DFT results

Q: What does r2SCAN give for CuPuF5 (C2/c)?
A: The formation enthalpy is -3.1 eV atom⁻¹.

Q: What does r2SCAN+rVV10 give for USnSe3 (P21/m)?
A: The formation enthalpy is -1.1 eV atom⁻¹.

Task: estimate the r2SCAN result for tetragonal Hf-Zr-Pt compound HfZr2Pt2 (P4/mbm).
Answer: formation enthalpy -0.9 eV atom⁻¹

Task: estimate the r2SCAN result for tetragonal Sr-Pd-Pt compound Sr4PdPt (I41/amd).
Answer: formation enthalpy -0.6 eV atom⁻¹

Q: What does r2SCAN give for monoclinic calcium yttrium scandium selenide (CaYSc2Se4) (P2/m)?
A: The formation enthalpy is -2.0 eV atom⁻¹.

Task: estimate the r2SCAN result for Y2Mg3Ga4 (Cmce).
Answer: formation enthalpy -0.4 eV atom⁻¹

Task: estimate the r2SCAN result for cubic U-Ni-Sn compound U3Ni3Sn4 (I-43d).
Answer: formation enthalpy -0.4 eV atom⁻¹

Q: What does r2SCAN give for tetragonal Sc-Pt-Al compound Sc4PtAl3 (P4/mmm)?
A: The formation enthalpy is -0.7 eV atom⁻¹.

Q: What does r2SCAN give for monoclinic Sr-Pt-Ga-Sn compound Sr2Pt2Ga3Sn (Cm)?
A: The formation enthalpy is -0.8 eV atom⁻¹.

Q: What does r2SCAN+rVV10 give for triclinic C18H20 (P-1)?
A: The formation enthalpy is -0.1 eV atom⁻¹.

Task: estimate the r2SCAN+rVV10 result for LiTlPaTe3 (P21/m).
Answer: formation enthalpy -0.9 eV atom⁻¹

Q: What does r2SCAN+rVV10 give for cubic tristrontium diphosphide (Ia-3)?
A: The formation enthalpy is -1.2 eV atom⁻¹.
As measured, Sr3P2 (phase not stated) has a formation enthalpy of -152 kcal/mol (298 K).

Q: What does r2SCAN give for YNiAl5 (P4/mmm)?
A: The formation enthalpy is -0.5 eV atom⁻¹.

Q: What does r2SCAN give for CrB-type NdPt?
A: The formation enthalpy is -1.2 eV atom⁻¹.
Measurements on NdPt (Pnma) find a formation enthalpy of -208.8 kJ/mol (direct synthesis calorimetry at 1477 K).

Task: estimate the r2SCAN result for tetragonal scandium rhodium iridium boride (ScRhIr2B) (P4/mmm).
Answer: formation enthalpy -0.8 eV atom⁻¹

Task: estimate the r2SCAN result for orthorhombic Zr-Pd-Cu compound Zr4PdCu3 (Pmm2).
Answer: formation enthalpy -0.3 eV atom⁻¹